With r²SCAN+U+rVV10, we obtain for FrTi2Br7 (space group P21/m) a volume of 31.4 Å³ per atom.

With r²SCAN+U, we obtain for monoclinic KPu(PO4)2 (space group C2/m, No. 12) a volume of 15.9 Å³ per atom.

Calculations on monoclinic Zr3CoNi intermetallic (space group C2/m, No. 12) with DFT (r2SCAN) yield a volume of 17.8 Å³ per atom.

When Sr3GaN3 (P63/m) is measured, the volume is 19.25 Å³/atom (235 K, diffraction). Calculations on orthorhombic Sr3GaN3 (strontium gallium nitride) (space group Pnma, No. 62) with DFT (r2SCAN) yield a volume of 17.1 Å³ per atom.